First-principles data

In2GaAlSb4 (space group Cm) by r2SCAN+D3(BJ) => theoretical smallest direct gap 0.375 eV
r-boron nitride, sheet, 1 ML by HSE06@PBE => theoretical smallest direct gap 6.136 eV; vs measured: BN (hexagonal (layered), P63/mmc): smallest direct gap 6.42 eV (film, 300 K, photocurrent excitation spectroscopy)
InGa3N4 (space group Cm), (010) surface, film 6.5 angstroms in thickness by HSE06@PBE => theoretical smallest direct gap 2.349 eV; vs measured: In0.25Ga0.75N (alloy, wurtzite, P63mc): band gap 2.71 eV (film, spectroscopic ellipsometry)
Sc3Al2N5 (space group Immm), (010) surface, film 8.8 angstroms in thickness by WC => theoretical smallest direct gap 0.731 eV
tetragonal silver(I) iodide (space group P4/nmm) by PBE+D3 => theoretical smallest direct gap 1.254 eV; vs measured: AgI (wurtzite, P63mc): band gap 2.8 eV (300 K)
clinopyroxene magnesium metagermanate (space group C2/c), (001) surface, film 7.6 angstroms in thickness by vdW-DF2 => theoretical smallest direct gap 1.658 eV; vs measured: bulk MgGeO3 (Pbca): optical gap 5.68 eV (polycrystal, 295 K, diffuse reflectance)
Si3Ge2Sn (space group Imm2), (100) surface, 8.0 Å film with H-terminated surfaces by HSE06 hybrid DFT => theoretical smallest direct gap 1.561 eV
Pb2SeTe (space group R-3m) by HSEsol => theoretical smallest direct gap 1.000 eV; vs measured: PbSe0.5Te0.5 (alloy, Fm-3m): band gap 0.3 eV (300 K, optical gap)